Simulation summary

With r²SCAN, we obtain for RuNiGe2 in #31 (at 10 gigapascals) a lattice parameter a of 3.091 Å, a lattice parameter b of 5.533 Å, a length of lattice vector c of 6.269 Å, a density ρ of 9.449 g/cc, a ⟨d_NN⟩ of 2.370 Å and a distance from nickel to the closest atom in its first coordination shell of 2.381 Å.

Measurements on AgZn (Pm-3m) find a C11 of 101.9 GPa (ultrasonic pulse-echo data of Matsuo 1980) and a C44 of 54.8 GPa (ultrasonic pulse-echo data of Matsuo 1980). Calculations on CsCl-type AgZn with PBE+D3 yield an electronic density of states near the Fermi level (within about 0.2 eV) of 0.246 states/eV per atom, a Fermi-surface average of v_F of 14.05 10⁵ m/s, an elastic constant C11 of 82.07 GPa, an elastic constant C12 of 87.44 GPa and an elastic constant C44 of 50.29 GPa.

With GGA-PBE, we obtain for Mn3As2P10 in P21/c a computed gap between occupied and unoccupied bands at the sampled k-points (may overestimate the band gap, reported as 0 below 0.1 eV) of 0.00 eV.

Calculations on PbMg3S4 in #160 with GGA-PBE yield a computed energy band gap of 1.56 eV.

Calculations on GeSc3SbS7 in #156 with rVV10 yield an average volume per atom of 22.3 A^3/atom.

Calculations on BiCuSeO in P4/nmm (-2% biaxial strain in the (110) plane) with vdW-DF yield an E_strained − E_unstrained of 5.653 meV/atom and an average in-plane stress (tensile positive) of -2.455 GPa.

With GGA-PBE, we obtain for GeSe2 in #43 (+1.5% (001) biaxial strain) a d_max from Ge to its first coordination shell of 2.413 Å.

With PET-OMAD-S (machine-learned potential), we obtain for ZnSiN2 in #156 (+2.4% (0001) biaxial strain) (remark: without LO-TO splitting) a maximum zone-center phonon frequency (no LO-TO splitting) of 997 cm^-1.

With HSEsol, we obtain for a two-dimensional structure of Cd2PCl (uniaxial ΔL/L_0 = +0.8% along the in-plane direction orthogonal to a shortest lattice vector) a computed energy band gap of 0.63 eV.

With PET-OMat-S (machine-learned potential), we obtain for Hf5ZrCN5 in #8 ([001] axis strained uniaxially by -1.6%) an E_strained − E_unstrained of 3.274 meV/atom and a uniaxial stress (tension positive) of -5.540 GPa.

With revPBE, we obtain for TiAlO3 in #161 (remark: doubtful: it includes the strain energy of another functional's geometry) an E_form of -2.62 eV per atom.

Calculations on ordered BaSe0.5S0.5 in #123 with GGA-PBEsol yield a lattice parameter a of 4.569 Å, a length of lattice vector c of 6.462 Å, a density ρ of 4.748 g/cc, a ⟨d_NN⟩ of 3.231 Å, a distance from sulfur to the closest atom in its first coordination shell of 3.231 Å and a d_max from S to its first coordination shell of 3.231 Å.

With optB88-vdW, we obtain for purple gold (AuAl2) ([111] axis strained uniaxially by +0.5%) a lowest optical phonon frequency at Γ (imaginary shown as negative) of 206.5 cm^-1.

With optB88-vdW, we obtain for Heusler MgNi2In in #225 a Fermi-level density of states of 0.586 states/eV per atom and a Fermi-surface average of v_F of 6.020 10⁵ m/s.

Calculations on LaIrGe3 in #107 ((001)-plane biaxial strain: +2%, cell clamped out of plane) with MACE-MPA-0 (machine-learned potential) yield an E_strained − E_unstrained of 12.88 meV/atom and an average in-plane stress (tensile positive) of 4.841 GPa.

With r²SCAN, we obtain for K2SrNiN6O12 in #202 a total magnetic moment per atom of 0.09 μ_B/atom.